{"compound": "HfTa2", "space_group": "Fd-3m", "method": "r²SCAN", "density of states within about 0.2 eV of the Fermi level [states/eV per atom]": 2.047}
{"compound": "β-AlNi", "system": "under uniaxial strain of -1% in the [110] direction", "measured": "unstrained AlNi (CsCl structure, Pm-3m): band gap = 0 eV (metallic, no gap)", "method": "PBE", "calculated band gap [eV]": 0.00}
{"compound": "Al₂Cs₂SO₃", "space_group": "R3̄m", "method": "PBE", "hole mass (harmonic mean over directions) [m_e]": 1.878}
{"compound": "HfSnSiGeO8", "space_group": "I-4m2", "method": "PBEsol", "density [g/cm³]": 6.529, "mean distance to the nearest neighbour [Å]": 1.760, "lattice constant a [Å]": 6.612, "lattice constant c [Å]": 6.118, "mean distance from the Sn site to its 8 nearest neighbours [Å]": 2.195}
{"compound": "AlAuS₂", "space_group": "R3m", "method": "PET-OMat-S (machine-learned potential)", "elastic constant C44 [GPa]": 2.86, "Poisson's ratio (Hill average)": 0.398}
{"compound": "h-ScN", "measured": "ScN (Fm-3m): volume = 10.94 Å³/atom (diffraction)", "method": "revPBE+D3(BJ)-ATM", "volume [Å³/atom]": 13.2}
{"compound": "PAsO₄", "space_group": "Pnma", "system": "-2% (100) biaxial strain", "measured": "PAsO4 (Pnma): a = 8.431, b = 5.023, c = 7.204 Å (diffraction, on the paper's own axes)", "method": "r2SCAN+D3(BJ)", "lattice constant a [Å]": 8.459, "lattice constant b [Å]": 4.933, "lattice constant c [Å]": 6.973, "density [g/cm³]": 3.878, "mean distance to the nearest neighbour [Å]": 1.572, "shortest distance from P to its first shell of neighbours [Å]": 1.479}
{"compound": "ordered Ga₀.₂₅Al₀.₇₅N", "space_group": "Pmm2", "method": "PET-MAD-S 1.6 (machine-learned potential)", "lowest optical phonon at the zone centre (negative if imaginary) [cm⁻¹]": 188.8}
{"compound": "orthorhombic SiS₂", "method": "LDA", "calculated band gap [eV]": 2.40}
{"compound": "NiPdGeSi", "space_group": "P4mm", "system": "-1.6% (100) biaxial strain", "method": "PBE", "density of states within about 0.2 eV of the Fermi level [states/eV per atom]": 0.301, "energy relative to the unstrained cell [meV/atom]": 2.014, "mean in-plane stress, positive in tension [GPa]": -2.095}
{"compound": "ordered Hf₀.₄Zr₀.₂Ti₀.₄N", "space_group": "Imm2", "system": "(100) biaxial strain, ε_∥ = +1.6%, ε_⊥ = 0", "method": "LDA", "calculated band gap [eV]": 0.00}
{"compound": "NiPdPt₂Si₄", "space_group": "Pm", "system": "+1.2% (100) biaxial strain", "method": "PBEsol", "calculated band gap [eV]": 0.00}
{"compound": "ordered Ga₀.₅Al₀.₅N", "space_group": "P3m1", "system": "ordered, space group P3m1, 17% unlike pairs", "method": "PBEsol", "lattice constant a [Å]": 3.147, "lattice constant c [Å]": 15.27, "density [g/cm³]": 4.745, "mean distance to the nearest neighbour [Å]": 1.912}
{"compound": "PtCaF₆", "space_group": "R3̄", "method": "PBE", "lowest optical phonon at the zone centre (negative if imaginary) [cm⁻¹]": 82.10, "mean electronic relative permittivity": 2.399, "long-wavelength refractive index (mean over directions)": 1.549, "birefringence (extraordinary less ordinary index)": 0.022}
{"compound": "epsilon-FeSi", "space_group": "P2₁3", "system": "+1% (111) biaxial strain", "method": "SevenNet-l3i5 (machine-learned potential)", "volume [Å³/atom]": 11.1}
{"compound": "Ga2AlSb3", "space_group": "Imm2", "method": "PBE", "volume [Å³/atom]": 30.1}